{"formula": "Rb2(SH)I", "sg": "P21/m", "xc": "r2SCAN+rVV10", "volume per atom [A^3/atom]": 34.6}
{"formula": "γ-BaAlF5", "lab value": "volume 13.47 Å³/atom (diffraction)", "xc": "r2SCAN", "volume per atom [A^3/atom]": 13.4}
{"formula": "ScWN3", "sg": "R3c", "xc": "r2SCAN", "volume per atom [A^3/atom]": 11.6}
{"formula": "SnS2", "sg": "P42/nmc", "xc": "HSE06+D3", "volume per atom [A^3/atom]": 24.8}
{"formula": "Sr2CuSn6", "sg": "Amm2", "xc": "r2SCAN", "volume per atom [A^3/atom]": 28.4}
{"formula": "Pr3CuSi2", "sg": "Pnma", "xc": "r2SCAN", "volume per atom [A^3/atom]": 25.3}
{"formula": "Ga7WSi8O28", "sg": "P1", "xc": "r2SCAN", "volume per atom [A^3/atom]": 11.0}
{"formula": "KTlGeTe5", "sg": "I4/mcm", "xc": "r2SCAN+rVV10", "volume per atom [A^3/atom]": 33.0}
{"formula": "HoTaO4", "sg": "P2/c", "xc": "r2SCAN", "volume per atom [A^3/atom]": 12.1}
{"formula": "CsYS4", "sg": "P4/nbm", "xc": "r2SCAN+rVV10", "volume per atom [A^3/atom]": 25.2}
{"formula": "Pt7SnSb2", "sg": "I4/mmm", "xc": "r2SCAN", "volume per atom [A^3/atom]": 18.1}
{"formula": "Na6Cd7S10", "sg": "Cm", "xc": "r2SCAN+rVV10", "volume per atom [A^3/atom]": 23.2}
{"formula": "CuHg2AlSe4", "sg": "I-4", "xc": "r2SCAN", "volume per atom [A^3/atom]": 25.2}
{"formula": "Pd4AlSb", "sg": "Pnma", "xc": "r2SCAN", "volume per atom [A^3/atom]": 16.1}
{"formula": "TiRe3", "sg": "P4/mmm", "xc": "r2SCAN", "volume per atom [A^3/atom]": 14.8}
{"formula": "Zr2MoPd", "sg": "Fm-3m", "xc": "r2SCAN", "volume per atom [A^3/atom]": 18.3}
{"formula": "Mo8Ga41", "sg": "R-3", "lab value": "volume 17.43 Å³/atom (300 K, diffraction)", "xc": "revTPSS", "volume per atom [A^3/atom]": 17.0}
{"formula": "TiTe3", "sg": "P21/m", "xc": "rev-vdW-DF2", "volume per atom [A^3/atom]": 26.9}
{"formula": "Pr2MgSb4", "sg": "P-4m2", "xc": "r2SCAN+rVV10", "volume per atom [A^3/atom]": 29.8}
{"formula": "Ho3GaTe2", "sg": "Immm", "xc": "r2SCAN+rVV10", "volume per atom [A^3/atom]": 27.3}
{"formula": "TmPtCuSi2", "sg": "I-4m2", "xc": "r2SCAN", "volume per atom [A^3/atom]": 16.0}
{"formula": "As3TeSe6", "sg": "P21/m", "xc": "r2SCAN+rVV10", "volume per atom [A^3/atom]": 25.4}
{"formula": "CaCo2Si3", "sg": "Cmcm", "xc": "r2SCAN", "volume per atom [A^3/atom]": 14.2}
{"formula": "Hf3Ta2Ge3", "sg": "P63/mcm", "xc": "PBEsol", "volume per atom [A^3/atom]": 17.7}